MACE-MPA-0 (machine-learned potential) predicts that monoclinic RbBiO$_2$ (space group C2/c, no. 15) (remark: without LO-TO splitting) has a top optical phonon of 520 cm⁻¹.

PET-MAD-S 1.6 (machine-learned potential) gives monoclinic ordered AlP$_{0.25}$As$_{0.75}$ (space group Cm, no. 8) (remark: without LO-TO splitting) a top optical phonon of 407 cm⁻¹.

DFT (PBE) predicts that villiaumite (sodium fluoride) (+2% uniaxial strain along [110]) (remark: without LO-TO splitting) has a top optical phonon of 234 cm⁻¹. Experimentally, unstrained NaF (Fm-3m) has a highest zone-centre phonon of 250.5 cm⁻¹.

r2SCAN meta-GGA predicts that tetragonal KScZr$_2$O$_6$ (space group P4/mmm, no. 123) (remark: without LO-TO splitting) has a top optical phonon of 841 cm⁻¹.